Simulation summary

According to r²SCAN+rVV10, In2AlN3 [Imm2] has a bulk elastic modulus of 164 GPa.
At the r²SCAN level, AuGaO2 [P63/mmc] shows a bulk elastic modulus of 179 GPa.
According to r²SCAN+rVV10, Cu2HgGeSe3S [Cm] has a bulk elastic modulus of 70 GPa.
At the r²SCAN level, NaIrGe [P4/nmm] shows a bulk elastic modulus of 59 GPa.
According to r²SCAN, Nd2CuO4-type La2PdO4 has a bulk elastic modulus of 139 GPa.
At the LDA level, Ni2Ge [Pnma] shows a bulk elastic modulus of 211 GPa.
According to GGA-PBEsol, Ti3Se4 [P63/m] has a bulk elastic modulus of 68 GPa.
According to GGA-PBEsol, macedonite (PbTiO3) has a bulk elastic modulus of 72 GPa. In the lab, PbTiO3 (P4mm) shows a bulk modulus of 81.56 GPa.
At the r²SCAN+U level, ScVO4 [P2/c] shows a bulk elastic modulus of 159 GPa. As measured, ScVO4 (zircon, I41/amd) has a bulk modulus of 178 GPa (300 K, high-pressure powder XRD).
According to r²SCAN, CaMn2Ge2 [I4/mmm] has a bulk elastic modulus of 67 GPa.
At the r²SCAN+rVV10 level, Li2B2Se5 [C2/c] shows a bulk elastic modulus of 49 GPa.
At the r²SCAN level, LiHfAl6 [Fm-3m] shows a bulk elastic modulus of 94 GPa.
According to r²SCAN+rVV10, Hf4O [Cmce] has a bulk elastic modulus of 149 GPa.
At the r²SCAN+rVV10 level, Sc5Se4S [R-3m] shows a bulk elastic modulus of 94 GPa.
According to r²SCAN, Ti2NiAl3 [P63/mmc] has a bulk elastic modulus of 133 GPa.
At the r²SCAN level, Sc2In [P63/mmc] shows a bulk elastic modulus of 71 GPa.
At the r²SCAN+rVV10 level, rock-salt TiN [Fm-3m] shows a bulk elastic modulus of 302 GPa. Experimentally, it has a bulk modulus of 277 GPa.
According to r²SCAN, Ba2CdAs2 [Cmc21] has a bulk elastic modulus of 38 GPa.
According to r²SCAN, La2MgCo2 [Cmmm] has a bulk elastic modulus of 44 GPa.
According to r²SCAN+rVV10, SrPd2In [Pna21] has a bulk elastic modulus of 82 GPa.
According to r²SCAN, Li2PbO3 [C2/c] has a bulk elastic modulus of 92 GPa.
According to r²SCAN+rVV10, Na2ReO3 [P63/mcm] has a bulk elastic modulus of 62 GPa.
At the r²SCAN level, YTiNi [P4/nmm] shows a bulk elastic modulus of 94 GPa.
According to r²SCAN+rVV10, Ca4Au3Bi [I4/mmm] has a bulk elastic modulus of 54 GPa.
According to GGA-PBEsol, MnAl2 [I4/mmm] has a bulk elastic modulus of 147 GPa.
According to r²SCAN+rVV10, RaSr(O2)2 [C2/m] has a bulk elastic modulus of 80 GPa.
At the r²SCAN+rVV10 level, HoAsSe [Pnma] shows a bulk elastic modulus of 86 GPa.
At the r²SCAN+rVV10 level, LaCoB [P4/nmm] shows a bulk elastic modulus of 68 GPa.
At the r²SCAN+D4 level, Si2Te3 [P-31m] shows a bulk elastic modulus of 29 GPa.
According to r²SCAN, Zr3Ag4Zn2 [Cccm] has a bulk elastic modulus of 113 GPa.
At the r²SCAN level, KSrVO4 [P212121] (non-spin-polarized) shows a bulk elastic modulus of 64 GPa.
According to r²SCAN+rVV10, PdB26N27 [P1] has a bulk elastic modulus of 135 GPa.